First-principles data

Calculations on AlTiNbO6 [Cc] with DFT (r2SCAN) yield a calculated max. energy gap near E_F of 3.551 eV and a calculated energy gap between occupied and unoccupied states of 3.551 eV.

Calculations on a neutral gold vacancy defect (VAu) in CuAuCs4As2 [C2/m] (32-site supercell) with WC yield a calculated max. energy gap near E_F of 0.825 eV and a calculated energy gap between occupied and unoccupied states of 0.000 eV.

With HSE06+D3(BJ), we obtain for a bismuth substitutional on selenium (BiSe) in AgSe2NbO7 [Cmcm] (1 in every 8 substituted) a calculated max. energy gap near E_F of 1.728 eV, a calculated energy gap between occupied and unoccupied states of 1.009 eV, a net spin magnetic moment per cell of 1 Bohr magnetons and a maximum site-projected spin moment of 0.317 Bohr magnetons. As measured, undoped AgSe2NbO7 (Cmcm) has a band gap of 3.12 eV (powder, 295 K, diffuse reflectance).

Calculations on BiSrBS4 [P-1] with r2SCAN+rVV10 yield a calculated max. energy gap near E_F of 2.098 eV and a calculated energy gap between occupied and unoccupied states of 2.098 eV.

With r2SCANh, we obtain for orthorhombic lanthanum tantalate a calculated max. energy gap near E_F of 4.771 eV and a calculated energy gap between occupied and unoccupied states of 4.771 eV.

Calculations on a neutral tellurium vacancy defect (VTe) (next to 3 Cd and 1 Mg) in ordered Mg0.2Cd0.6Zn0.2Te [Cm] (30-site supercell) with DFT-LDA yield a calculated max. energy gap near E_F of 0.967 eV and a calculated energy gap between occupied and unoccupied states of 0.967 eV.

Calculations on a molybdenum substitutional on niobium (MoNb) in Nb2Cs5S4Cl9 [Immm] (1 in every 4 substituted) with DFT (r2SCAN) (remark: doubtful) yield a calculated max. energy gap near E_F of 1.186 eV.

With DFT (PBEsol), we obtain for a selenium substitutional on silicon (SeSi) (site 2 of 2) in α-strontium metasilicate (1 in every 6 substituted) a calculated max. energy gap near E_F of 2.494 eV and a calculated energy gap between occupied and unoccupied states of 2.494 eV.

With hybrid DFT (HSE06), we obtain for a neutral oxygen vacancy defect (VO) in Sn2Ca6O [Fm-3m] (36-site supercell) a calculated max. energy gap near E_F of 0.637 eV and a calculated energy gap between occupied and unoccupied states of 0.637 eV.

Calculations on a tin substitutional on gallium (SnGa) (site 3 of 3) in Ga7P6As [R3] (1 in every 14 substituted) with hybrid DFT (HSE06) yield a calculated max. energy gap near E_F of 2.140 eV and a calculated energy gap between occupied and unoccupied states of 0.000 eV.

Calculations on a neutral vanadium vacancy defect (Va_V) in VSr3N3 [Cmcm] (28-site supercell) with evGW0@r2SCAN (remark: doubtful) yield a calculated max. energy gap near E_F of 0.732 eV and a calculated energy gap between occupied and unoccupied states of 0.732 eV.

With hybrid DFT (HSE06), we obtain for a phosphorus substitutional on tellurium (PTe) in ordered Mg0.5Cd0.25Hg0.25Te [I-4] (1 in every 16 substituted) a calculated max. energy gap near E_F of 1.901 eV and a calculated energy gap between occupied and unoccupied states of 0.000 eV.

With MS0, we obtain for ordered Mg0.5Zn0.5O [C222] a calculated max. energy gap near E_F of 2.407 eV and a calculated energy gap between occupied and unoccupied states of 2.407 eV. In experiments on Mg0.5Zn0.5O (alloy), the band gap is 4.5 eV (film).

Calculations on a neutral gallium antisite on the antimony site (GaSb) in AlGa2PSb2 [I-4m2] (30-site supercell) with hybrid DFT (HSE06) yield a calculated max. energy gap near E_F of 0.338 eV and a calculated energy gap between occupied and unoccupied states of 0.000 eV.

Calculations on a neutral H interstitial in InGa7As8 [Pm] (32-atom cell) with r2SCAN+D3(BJ) yield a calculated max. energy gap near E_F of 0.529 eV and a calculated energy gap between occupied and unoccupied states of 0.000 eV.

Calculations on Ti substituting for Cu in CuBS2 [I-42d] (1 in 10) with DFT (PBEsol) yield a calculated max. energy gap near E_F of 0.930 eV and a calculated energy gap between occupied and unoccupied states of 0.000 eV. Measurements on CuBS2 (I-42d) find an optical gap of 3.61 eV (at an unstated temperature, by diffuse reflectance, on a powder).

Calculations on a strontium substitutional on potassium (SrK) in elpasolite AlLiK2H6 (1 in every 8 substituted) with hybrid DFT (HSE06) yield a calculated max. energy gap near E_F of 3.313 eV and a calculated energy gap between occupied and unoccupied states of 0.000 eV.

Calculations on a neutral S-on-Hg antisite in BeCdHgS3 [P3m1] (24-atom cell) with r2SCAN+SOC yield a calculated max. energy gap near E_F of 0.872 eV and a calculated energy gap between occupied and unoccupied states of 0.320 eV.

Calculations on an antimony substitutional on sulfur (SbS) in Ga2S2Te [I4_1md] (1 in every 12 substituted) with r2SCANh (remark: doubtful: a missing or small moment may come from starting with too little spin, or none) yield a calculated max. energy gap near E_F of 1.925 eV, a net spin magnetic moment per cell of 0.000 Bohr magnetons and a maximum site-projected spin moment of 0.000 Bohr magnetons.

With hybrid DFT (HSE06), we obtain for Ti2PbSrO6 [C2/m] a calculated max. energy gap near E_F of 3.956 eV and a calculated energy gap between occupied and unoccupied states of 3.956 eV. Experiment gives Pb0.5Sr0.5TiO3 (alloy) an optical gap of 3.55 eV (film).

With hybrid DFT (HSE06), we obtain for a neutral titanium vacancy defect (VTi) in iron dititanate [P-1] (32-site supercell) (remark: doubtful: two programs disagree under PBEsol) a calculated max. energy gap near E_F of 3.410 eV, a calculated energy gap between occupied and unoccupied states of 3.410 eV and a net spin magnetic moment per cell of 0.000 Bohr magnetons.

Calculations on a palladium substitutional on tin (PdSn) in calcium stannate [R-3] (1 in every 8 substituted) with hybrid DFT (HSE06) yield a calculated max. energy gap near E_F of 4.127 eV and a calculated energy gap between occupied and unoccupied states of 4.127 eV. Experimentally, undoped CaSnO3 (R-3) has a band gap of 4.4 eV (powder, optical absorption).

With DFT (PBEsol), we obtain for In substituting for Mg (site 3 of 3) in Mg3ZnO4 [C2/m] (1 in 12) a calculated max. energy gap near E_F of 1.933 eV and a calculated energy gap between occupied and unoccupied states of 0.000 eV.

With optB86b-vdW, we obtain for ordered AlAs0.25Sb0.75 [I-42m] a calculated max. energy gap near E_F of 1.050 eV and a calculated energy gap between occupied and unoccupied states of 1.050 eV.